Calculations on copper aluminum ditelluride (CuAlTe2) (space group Pmn21) with DFT-r2SCAN yield a ΔE vs. I-42d order of 67.06 meV per atom. With HSE12, we obtain for Au6Sn2Bi3Sb (space group Amm2) (+1.6% [001] uniaxial strain) an average DOS within approximately ±0.4 eV of the Fermi level of 0.341 states/eV per atom. Calculations on CrAl3 (space group I4/mmm) with DFT-HSE06 yield an average DOS within approximately ±0.4 eV of the Fermi level of 0.221 states/eV per atom, a Hill-averaged shear modulus GH of 79.92 GPa, an E_VRH of 184.8 GPa, a largest local spin magnetic moment μ_spin of 3.461 μ_B, a Poisson's ratio (Hill) of 0.157 and an aggregate compressional wave velocity VP of 7.367 km/s. With DFT-PBEsol, we obtain for Sr2NiPtO6 (space group P-3m1) a density of 6.755 g cm⁻³, an avg. NN distance rNN of 2.049 Å, a unit-cell edge length a of 5.380 Å, a lattice parameter c of 5.149 Å and a mean first-shell distance at the Sr site of 2.931 Å. With DFT-r2SCAN, we obtain for Sr7In3O2 (space group Cmmm) (+2% uniaxial strain along [100], other dimensions held) an avg. NN distance rNN of 2.801 Å, a smallest first-neighbour distance of indium of 3.398 Å and a distance from indium to the furthest atom in its first coordination sphere of 3.797 Å. Calculations on hcp Rh (space group P63/mmc) with r2SCAN-L (remark: doubtful: it includes the strain energy of another functional's geometry) yield a total energy with respect to the face-centered cubic phase of 40.41 meV per atom. With DFT-r2SCAN, we obtain for Y2Au6Al (space group C2/m) an average DOS within approximately ±0.2 eV of the Fermi level of 0.364 states/eV per atom. With DFT-HSE06, we obtain for Ta3W3Ti2 (space group Immm) a V/N of 16.8 A^3/atom. Calculations on TaWV2S8 (space group Pmm2) (spin-polarized, FM) with HSE06+D3(BJ) yield a largest local spin magnetic moment μ_spin of 1.504 μ_B. With HSE06+D3, we obtain for carbon dioxide (CO2) (space group Pnma) (under 2 GPa) a distance from oxygen to the furthest atom in its first coordination sphere of 1.161 Å and a volume change of -15.45 %. With DFT-r2SCAN, we obtain for CoPd2 (space group I4/mmm) an aggregate compressional wave velocity VP of 4.915 km/s, an isotropic aggregate VS of 2.513 km/s and an elastic-constant Debye temperature TD of 349.1 K. Calculations on βII-lithium manganese silicate with PBE+U yield a net spin moment of 0.00 μB per atom. Calculations on CuSbAs2 (space group I-42d) with DFT-PBEsol yield an average DOS within approximately ±0.2 eV of the Fermi level of 0.163 states/eV per atom. With DFT-PBEsol, we obtain for Al7N5P2 (space group R3m) an E_f of -0.97 eV atom⁻¹. With DFT-r2SCAN, we obtain for Zr2PdMn3Al2 (space group P3m1) (spin-polarized, FM) an average DOS within approximately ±0.2 eV of the Fermi level of 0.443 states/eV per atom, a spin polarisation in the vicinity of the Fermi level of -30.02 % and a largest local spin magnetic moment μ_spin of 3.905 μ_B. Calculations on Tl2MgCl2I2 (space group I4/mmm) (under 1.5 GPa) with DFT-PBEsol yield a bulk modulus of 34 GPa. Calculations on Ba2SrWO6 (space group C2/m) (+2.25% biaxial strain in the (010) plane) with DFT-HSE06 yield a unit-cell edge length a of 10.66 Å, a cell parameter along the b axis of 5.923 Å, a lattice parameter c of 6.268 Å, a density of 6.566 g cm⁻³, an avg. NN distance rNN of 2.143 Å and a smallest first-neighbour distance of oxygen of 1.928 Å. With TM, we obtain for ScIn3S6 (space group R32) (ordered R32 structure with 50% unlike-atom pairs) (remark: doubtful: it includes the strain energy of another functional's geometry) a ΔE vs. R3 order of 2.391 meV per atom. With DFT-PBEsol, we obtain for LaRu2Si (space group Cmcm) an E_f of -0.55 eV atom⁻¹. With DFT-r2SCAN, we obtain for SrCaNI (space group P-3m1) a Hill-averaged shear modulus GH of 31.22 GPa, an E_VRH of 77.63 GPa, a ΔE (vs. R-3m phase) of -0.75 meV per atom, a Poisson's ratio (Hill) of 0.243 and an aggregate compressional wave velocity VP of 4.536 km/s. In the lab, SiC (R3m) shows a volume of 10.36 Å³/atom (diffraction). With DFT (LDA), we obtain for SiC (space group P3m1) a V/N of 10.2 A^3/atom. Calculations on rock-salt indium phosphide with DFT-r2SCAN yield an average DOS within approximately ±0.2 eV of the Fermi level of 0.508 states/eV per atom and a ⟨vF⟩ of 6.988 10⁵ m/s. With DFT-HSE06, we obtain for ZrAu8 (space group I4/mmm) a computed Eg of 0.00 eV. With DFT-PBEsol, we obtain for MnFePtNi5 (space group Amm2) (on the lattice of MnFeCoNi5) an aggregate compressional wave velocity VP of 6.376 km/s, an isotropic aggregate VS of 3.358 km/s and an elastic-constant Debye temperature TD of 507.6 K. Calculations on Mn2Pd4InBi (space group R-3m) with DFT-HSE06 yield a net spin moment of 1.18 μB per atom. With PBEsol+DMFT, we obtain for CrNi6Sn (space group P4/mmm) (+1% [001] uniaxial strain) a maximum PM-phase persistent d-shell moment of 2.179 μ_B and a largest equal-time local magnetic moment of any d shell of 2.858 μ_B. With optB86b-vdW, we obtain for C8H6O4S2W (space group P-1) (at 1 GPa) a reciprocal of the direction-averaged inverse hole effective mass of 3.422 m0. With B1WC, we obtain for GaBN2 (space group P-4m2) a computed Eg of 4.32 eV. With OFR2, we obtain for TiIr2 (space group Pnma) an average DOS within approximately ±0.4 eV of the Fermi level of 0.637 states/eV per atom and a ΔE (vs. Cmmm phase) of 44.46 meV per atom. With DFT-PBEsol, we obtain for Ca3Sc2Cr2As2O5 (space group I4/mmm) a V/N of 14.9 A^3/atom. With PBEsol+SOC, we obtain for FeIr2 (space group P-3m1) (magnetic ordering: UUD) a largest local spin magnetic moment μ_spin of 2.364 μ_B and a highest atom-resolved orbital moment mL in absolute value of 0.077 μ_B. Calculations on Sr2Pt3LiSb4 (space group P-4m2) with mBEEF yield a computed Eg of 0.00 eV.